## hexagonal BaPtGa (#194), in the SrPtGa lattice
LDA (VWN) results
calculated E<sub>g</sub>: 0.0 eV

## rhombohedral GeVTe<sub>3</sub> (#148)
hybrid DFT (HSE06) results
calculated E<sub>g</sub>: 0.8 eV

## Sc6AlGaN2 (Fm-3m)
WC results
calculated E<sub>g</sub>: 0.0 eV

## monoclinic SrBi<sub>2</sub>O<sub>4</sub> (#12), +2% [001] uniaxial strain
RS-DDH+SOC results
calculated E<sub>g</sub>: 4.1 eV

## rhombohedral ScZn<sub>2</sub>SbO<sub>6</sub> (#146), uniaxial strain ∥ [0001]: +3.6%, transverse dimensions constant
DFT-LDA results
calculated E<sub>g</sub>: 2.2 eV

## SiTe (Cmc21), -3% biaxial strain in the (010) plane
r2SCAN+D3(BJ) results
calculated E<sub>g</sub>: 0.5 eV
experimental value: unstrained SiTe (amorphous): optical gap = 1.24 eV (mobility edge to mobility edge transition, pump-probe reflectivity)

## tetragonal FeNi<sub>3</sub> (#139)
hybrid DFT (HSE06) results
calculated E<sub>g</sub>: 0.0 eV

## 2H-aluminium nitride
DFT (PBEsol) results
calculated E<sub>g</sub>: 4.1 eV
experimental value: band gap = 6.2 eV (2H, 300 K)

## AlB2-type calcium disilicide
DFT (r2SCAN) results
calculated E<sub>g</sub>: 0.0 eV
experimental value: CaSi2 (3-layer polytype, R-3m): band gap = 0 eV (metallic, no gap)

## monoclinic Cu<sub>2</sub>HgSiSeS<sub>2</sub>Te (#8)
TPSSh results
calculated E<sub>g</sub>: 1.0 eV

## Cu2InAlSe4 (I-4), +1.5% biaxial strain in the (001) plane
DD-PBE0 results
calculated E<sub>g</sub>: 1.1 eV

## MgZnSe2 (P-4m2), +1.5% biaxial strain in the (001) plane
hybrid DFT (HSE06) results
calculated E<sub>g</sub>: 2.8 eV